Simulation summary

formula; space group; case; functional; remark; result; observed
CoI₂; #164; at 0.5 gigapascals; rev-vdW-DF2; -; "lattice constant a 3.840 Å; lattice constant c 6.150 Å; density 6.613 g/cm³; mean distance to the nearest neighbour 2.647 Å; shortest distance from Co to its first shell of neighbours 2.647 Å; longest distance from Co to its first shell of neighbours 2.647 Å"; CoI2 (P-3m1) at ambient pressure: a = 3.96 Å, density = 5.6 g/cm³
VCrO₃; #155; (0001) plane strained biaxially by -2%; DFT (PBE); -; "lattice constant a 4.825 Å; lattice constant c 14.38 Å; density 5.188 g/cm³; mean distance to the nearest neighbour 1.956 Å; shortest distance from O to its first shell of neighbours 1.954 Å; longest distance from O to its first shell of neighbours 2.040 Å"; -
GeSi₂O₆; #21; at 3 gigapascals; DFT (PBE); -; "lattice constant a 5.159 Å; lattice constant b 9.011 Å; lattice constant c 5.700 Å; density 2.817 g/cm³; mean distance to the nearest neighbour 1.639 Å; shortest distance from Si to its first shell of neighbours 1.621 Å"; -
Cu6Hg3As4S12; R3; -; DFT (PBE); -; "lattice constant a 13.95 Å; lattice constant c 9.459 Å; density 5.210 g/cm³; mean distance to the nearest neighbour 2.344 Å; shortest distance from S to its first shell of neighbours 2.292 Å; longest distance from S to its first shell of neighbours 2.622 Å"; a = 13.73, c = 9.329 Å (aktashite), density = 5.5 g/cm³ (aktashite, experimental density)
NbYBa₂O₆; #225; -; DFT (PBEsol); -; "lattice constant a 8.406 Å; density 6.178 g/cm³; mean distance to the nearest neighbour 2.208 Å"; a = 8.436 Å, density = 6.11 g/cm³
PbSrBa₂O; #123; -; DFT (PBE); -; "lattice constant a 5.505 Å; lattice constant c 5.283 Å; density 6.071 g/cm³; mean distance to the nearest neighbour 2.921 Å; shortest distance from Pb to its first shell of neighbours 3.815 Å; longest distance from Pb to its first shell of neighbours 3.893 Å"; -
WCr3O12; Pm; +1.2% biaxial strain in the (001) plane; rev-vdW-DF2; -; "lattice constant a 4.092 Å; lattice constant b 3.564 Å; lattice constant c 13.26 Å; density 4.567 g/cm³; mean distance to the nearest neighbour 1.690 Å; shortest distance from Cr to its first shell of neighbours 1.575 Å"; -
MnPO₄; #63; (001) plane strained biaxially by +1%; DFT (PBE); -; "lattice constant a 5.341 Å; lattice constant b 7.882 Å; lattice constant c 6.467 Å; density 3.657 g/cm³; mean distance to the nearest neighbour 1.607 Å; shortest distance from P to its first shell of neighbours 1.541 Å"; unstrained MnPO4 (purpurite, Pnma): density = 3.4 g/cm³
Pb₂TiBeSr; #129; (001) plane strained biaxially by +1.5%; DFT (PBE); doubtful; "lattice constant a 4.686 Å; lattice constant c 11.46 Å; shortest distance from Pb to its first shell of neighbours 2.585 Å; strain normal to the (001) plane -1.228 %"; -
ordered InSe₀.₇₅S₀.₂₅; #156; uniaxial [11̄00] strain of -1%; PBE+D3(BJ); -; "lattice constant a 3.960 Å; lattice constant c 16.46 Å; density 5.375 g/cm³; mean distance to the nearest neighbour 2.618 Å; shortest distance from S to its first shell of neighbours 2.551 Å; longest distance from S to its first shell of neighbours 2.557 Å"; -
PbAl2HfO6; I-42m; -; DFT (PBEsol); -; "lattice constant a 5.211 Å; lattice constant c 7.556 Å; density 8.670 g/cm³; mean distance to the nearest neighbour 1.992 Å"; -
ordered Ru₂Ge₀.₅Si₀.₅; #187; at 6 gigapascals; DFT (PBEsol); -; "lattice constant a 4.172 Å; lattice constant c 5.207 Å; density 10.68 g/cm³; mean distance to the nearest neighbour 2.461 Å"; -
ordered W₀.₅Mo₀.₅S₂; #187; at 6 gigapascals; PBE+D3(BJ); -; "lattice constant a 3.104 Å; lattice constant c 11.51 Å; density 7.056 g/cm³; mean distance to the nearest neighbour 2.385 Å; shortest distance from W to its first shell of neighbours 2.390 Å; longest distance from W to its first shell of neighbours 2.390 Å"; -
ordered Sn₀.₁₂₅Si₀.₈₇₅; #25; -; DFT (PBE); -; "lattice constant a 3.962 Å; lattice constant b 7.935 Å; lattice constant c 5.617 Å; density 2.965 g/cm³; mean distance to the nearest neighbour 2.395 Å"; -
ordered Hf₀.₅Ti₀.₅O₂; #31; at 2 gigapascals; DFT (PBE); -; "lattice constant a 3.111 Å; lattice constant b 9.452 Å; lattice constant c 4.719 Å; density 6.947 g/cm³; mean distance to the nearest neighbour 1.998 Å; shortest distance from Ti to its first shell of neighbours 1.944 Å"; Hf0.5Ti0.5O2 (Pbcn) at ambient pressure: density = 7.21 g/cm³
ordered CuIn₀.₅Ga₀.₅O₂; #58; (100) plane strained biaxially by +1%; DFT (PBE); -; "lattice constant a 5.501 Å; lattice constant b 11.72 Å; lattice constant c 3.218 Å; density 6.014 g/cm³; mean distance to the nearest neighbour 1.932 Å; shortest distance from Cu to its first shell of neighbours 1.872 Å"; -
SiO2; Pna21; -; DFT (PBE); -; "lattice constant a 5.138 Å; lattice constant b 7.130 Å; lattice constant c 5.097 Å; density 2.138 g/cm³; mean distance to the nearest neighbour 1.625 Å; shortest distance from Si to another atom 1.625 Å"; SiO2 (hexagonal quartz-like): density = 2.65 g/cm³
fcc Al; -; -; r2SCAN meta-GGA; -; "lattice constant a 3.989 Å; density 2.823 g/cm³; mean distance to the nearest neighbour 2.821 Å"; a = 4.05 Å (298 K, 99.996% purity), density = 2.699 g/cm³ (nominal density)
ordered Sn₁.₅Ge₁.₅N₄; #6; (001) plane strained biaxially by -0.75%; DFT (PBEsol); -; "lattice constant a 8.094 Å; lattice constant b 3.230 Å; lattice constant c 8.347 Å; density 5.844 g/cm³; mean distance to the nearest neighbour 1.908 Å; shortest distance from Sn to its first shell of neighbours 1.981 Å"; -
Ta₂O₄Se; #12; at 6 gigapascals; DFT (PBEsol); -; "lattice constant a 8.674 Å; lattice constant b 7.368 Å; lattice constant c 5.634 Å; density 5.939 g/cm³; mean distance to the nearest neighbour 1.960 Å"; -
ordered Sn₀.₁Ge₀.₆Si₀.₃; #8; uniaxial [100] strain of +1.2%; DFT (PBEsol); -; "lattice constant a 13.47 Å; lattice constant b 4.008 Å; lattice constant c 9.863 Å; density 4.597 g/cm³; mean distance to the nearest neighbour 2.432 Å; shortest distance from Ge to its first shell of neighbours 2.406 Å"; -
PdSr₂O₃; #71; -; DFT (PBE); -; "lattice constant a 3.586 Å; lattice constant b 4.032 Å; lattice constant c 12.89 Å; density 5.876 g/cm³; mean distance to the nearest neighbour 2.189 Å; shortest distance from O to its first shell of neighbours 2.016 Å"; a = 3.978, b = 3.531, c = 12.824 Å (orthorhombic Sr2CuO3 type, 295 K, powder XRD, on the paper's own axes), density = 6.06 g/cm³ (X-ray density, X-ray powder diffraction)
Y₃Si₆N₁₁; #100; -; DFT (PBEsol); -; "lattice constant a 9.888 Å; lattice constant c 4.847 Å; density 4.130 g/cm³; mean distance to the nearest neighbour 1.812 Å"; -
NiMgH₂; #123; (001) plane strained biaxially by +3%; DFT (PBEsol); -; "lattice constant a 3.350 Å; lattice constant c 3.075 Å; density 4.091 g/cm³; mean distance to the nearest neighbour 1.825 Å; shortest distance from Ni to its first shell of neighbours 1.675 Å; longest distance from Ni to its first shell of neighbours 1.675 Å"; -
WTi3O8; C2/m; +2.25% biaxial strain in the (010) plane; DFT (PBE); -; "lattice constant a 9.652 Å; lattice constant b 5.837 Å; lattice constant c 4.814 Å; density 5.578 g/cm³; mean distance to the nearest neighbour 1.979 Å; shortest distance from Ti to its first shell of neighbours 1.963 Å"; -
CuAgIn5Sn; P4mm; at 1 GPa; r2SCAN meta-GGA; -; "lattice constant a 3.172 Å; lattice constant c 17.75 Å; density 8.033 g/cm³; mean distance to the nearest neighbour 2.980 Å; shortest distance from Cu to its first shell of neighbours 2.813 Å; longest distance from Cu to its first shell of neighbours 2.814 Å"; -
Sn3Se4S2; -; sheet, -1% uniaxial strain in its plane, at right angles to a shortest lattice vector; r2SCAN meta-GGA; -; "lattice constant a 6.563 Å; lattice constant b 11.23 Å; mean distance to the nearest neighbour 2.632 Å; height between the outermost atoms 3.191 Å; shortest distance from S to its first shell of neighbours 2.575 Å; longest distance from S to its first shell of neighbours 2.609 Å"; -
L11 CuNi; -; (0001) plane strained biaxially by -3.6%; DFT (PBEsol); -; "lattice constant a 2.388 Å; lattice constant c 12.52 Å; density 9.844 g/cm³; mean distance to the nearest neighbour 2.388 Å; shortest distance from Ni to its first shell of neighbours 2.388 Å; longest distance from Ni to its first shell of neighbours 2.502 Å"; -
ordered W₀.₇₅Mo₀.₂₅S₂; #187; uniaxial [0001] strain of -1.2%; PBE+D3(BJ); -; "lattice constant a 3.155 Å; lattice constant c 23.94 Å; density 7.275 g/cm³; mean distance to the nearest neighbour 2.404 Å; shortest distance from W to its first shell of neighbours 2.406 Å; longest distance from W to its first shell of neighbours 2.406 Å"; -
ordered KAgSe₀.₅Te₀.₅; #99; -; DFT (PBEsol); -; "lattice constant a 4.587 Å; lattice constant c 7.768 Å; density 5.085 g/cm³; mean distance to the nearest neighbour 3.002 Å; shortest distance from Ag to its first shell of neighbours 2.797 Å; longest distance from Ag to its first shell of neighbours 2.850 Å"; -
PdCo₅; #155; uniaxial [11̄00] strain of -2%; DFT (PBEsol); -; "lattice constant a 4.311 Å; lattice constant c 12.20 Å; density 10.03 g/cm³; mean distance to the nearest neighbour 2.450 Å; shortest distance from Co to its first shell of neighbours 2.427 Å; longest distance from Co to its first shell of neighbours 2.553 Å"; -
NiPdCs₄As₄; #12; -; DFT (PBEsol); -; "lattice constant a 14.73 Å; lattice constant b 7.018 Å; lattice constant c 6.169 Å; density 5.189 g/cm³; mean distance to the nearest neighbour 2.812 Å; β of the conventional cell 91.33 °"; -